Computed values

Nb₅Cu₄Si₄ in No. 87, substitutional Pb impurity at the Si site (PbSi), 1 in every 12 substituted by vdW-DF-C09 -> electronic density of states near the Fermi level (within about 0.4 eV) 0.354 states/eV per atom
Hg2NBr in P63/mmc, S substituting for Br (11-fold site), 1 in 8 by HSE06 -> lattice parameter along the a axis 6.671 Å, c-axis lattice parameter 11.28 Å, average distance from the impurity site to the 11 nearest atoms 3.548 Å, relative change in volume per atom -0.212 %
Sb₂SeTe₂ in No. 2, neutral Te monovacancy (VTe) (site 1 of 3), 30-atom simulation cell, with respect to the elemental phases by rev-vdW-DF2 -> ΔE_f 1.3 eV
KYIn₂Br₆ in No. 146, neutral Y antisite on the In site (YIn) (site 2 of 2), 30-atom simulation cell, with respect to the elemental phases by PBEsol -> ΔE_f -0.1 eV
VWSn in No. 139, substitutional Ti impurity at the vanadium site (Ti_{V}), 1 in every 10 substituted by r2SCAN -> substitution energy E_sub -0.2 eV
ordered LaPd₂Ga₁.₅Al₀.₅ in No. 115 by r2SCAN -> electronic density of states near the Fermi level (within about 0.4 eV) 0.648 states/eV per atom
TaPt₉Ga₂ in No. 123, neutral Pt monovacancy (VPt) (site 1 of 4), 24-atom simulation cell, with respect to the elemental phases by PBEsol -> ΔE_f 2.1 eV
AgCrP₂S₆ in No. 13, free-standing 2D crystal, 2-layer stack by HSE03 (remark: not the ground state) -> magnetic moment 0.3 Bohr magnetons per atom
YPdAl₅ in No. 123, substitutional Zn impurity at the Pd site (ZnPd), 1 in every 4 substituted by r2SCAN -> substitution energy E_sub 2.7 eV
Zr₄GeC₂S in No. 187 by WC -> electronic density of states near the Fermi level (within about 0.2 eV) 0.357 states/eV per atom
Ta₂Al₃ in No. 43 by BEEF-vdW -> electronic density of states near the Fermi level (within about 0.2 eV) 0.583 states/eV per atom
(100)-oriented SrAg₅In surface in No. 119, 7.2 Å thick film by PBEsol -> electronic density of states near the Fermi level (within about 0.2 eV) 0.363 states/eV per atom
(112̄0)-oriented ordered Mg₀.₂₅Cd₀.₇₅S₀.₂₅Te₀.₇₅ surface in No. 156, 8.9 Å thick film by mBEEF -> computed E_g^dir 2.187 eV
PdPtSn in No. 189, substitutional Ag impurity at the Pt site (AgPt), 1 in every 9 substituted by OFR2 -> electronic density of states near the Fermi level (within about 0.4 eV) 0.251 states/eV per atom
Al4Hf2ZrC6 in R3m, Sn substituting for Al (site 3 of 4), 1 in 16 by vdW-DF-cx (remark: doubtful: it includes the strain energy of another functional's geometry) -> substitution energy E_sub 2.0 eV
Ca₃Cu₄Si₂ in No. 12, neutral Si antisite on the Cu site (SiCu) (next to 2 Cu and 1 Si), cell size N_atoms = 27 by vdW-DF3-opt2 -> electronic density of states near the Fermi level (within about 0.4 eV) 0.436 states/eV per atom
Nb₁₂Pd₃In in No. 47 by r2SCAN+SOC -> electronic density of states near the Fermi level (within about 0.4 eV) 1.032 states/eV per atom
SrCa2Te3 in Immm, (001) surface, 6.8 Å film by vdW-DF3-opt2 -> E_vac − E_VBM 4.2 eV
anatase HfO2 in I41/amd, (110) surface, 5.6 Å film by r2SCAN -> computed bandgap 4.5 eV [measured: HfO2 (phase not stated): band gap = 5.6 eV (approximate, gate dielectric)]
Sc4AgZn in P4/mmm, (110) surface, 9.2 Å film by r2SCAN+SOC -> electronic density of states near the Fermi level (within about 0.2 eV) 1.221 states/eV per atom
Zr4SnSiGe2 in Cm by PBEsol -> electronic density of states near the Fermi level (within about 0.4 eV) 0.341 states/eV per atom, mixing energy relative to Zr₂SiGe and Zr₂SnGe in the Pmc21 structure 8.020 meV/atom
(100)-oriented ordered Cd₀.₄Zn₀.₆S₀.₆Se₀.₄ surface in No. 44, 4.0 Å thick film by r2SCAN -> specific surface energy 0.4 J m-2
wolframite-type InVO4 in P2/c, Er substituting for In, 1 in 4 by PBEsol -> substitution energy E_sub -4.8 eV
(100)-oriented V₄Cr₅ surface in No. 139, 8.6 Å thick film by r2SCAN -> electronic density of states near the Fermi level (within about 0.2 eV) 1.081 states/eV per atom
Ti₆CN₂O₃ in No. 12 by PBEsol -> computed bandgap 0.0 eV
Au4GeSb3 in Pm-3m by r2SCAN -> computed bandgap 0.0 eV
KNaEuNbO₅ in No. 129, substitutional Ru impurity at the Nb site (RuNb), 1 in every 4 substituted by HSE06 -> largest single-site spin moment (m_max) 5.925 μ_B
Mn₅Co₂ in No. 15 by PBEsol (remark: without LO-TO splitting) -> ω_max(Γ) 325 cm-1
Ru₂CoNi in No. 187 by PET-OMat-S (machine-learned potential) -> atomic volume 12 Å³/atom
K₄AgCl₅ in No. 79 by r2SCAN -> atomic volume 29 Å³/atom
CsAgPSe₃ in No. 14, substitutional S impurity at the P site (SP), 1 in every 4 substituted by r2SCAN -> computed largest E_g near the Fermi energy 0.594 eV, computed highest occupied to lowest unoccupied eigenvalue gap 0.594 eV [measured: undoped CsAgPSe3 (P21/c): band gap = 2.55 eV (powder, 295 K, diffuse reflectance)]
SiO₂ in No. 148, substitutional Ge impurity at the Si site (GeSi), 1 in every 12 substituted by r2SCAN (remark: doubtful: the cell isn't fully relaxed) -> computed largest E_g near the Fermi energy 6.165 eV, computed highest occupied to lowest unoccupied eigenvalue gap 6.165 eV [measured: undoped SiO2 (quartz, P3121): band gap = 9.0 eV (approximate)]